When strontium hafnate (Imma, #74) (-1.5% isotropic strain within the (001) plane) is calculated with PBE, the volume per atom is 13.8 Å³/atom. As measured, MgTiO3 (R-3) at ambient pressure has a volume of 10.25 Å³/atom (diffraction). When geikielite (MgTiO3) (R-3) (at 2.5 GPa) is calculated with rigid-ion Morse (force field), the volume per atom is 10.4 Å³/atom. Experiment gives Au2SrO4 (I41/a) a volume of 13.88 Å³/atom (diffraction). We ran LDA on Au₂SrO₄ (I4₁/a, #88) and found that its volume per atom is 13.4 Å³/atom. We ran LDA on Mg2AsI (R3m) and found that its volume per atom is 30.4 Å³/atom.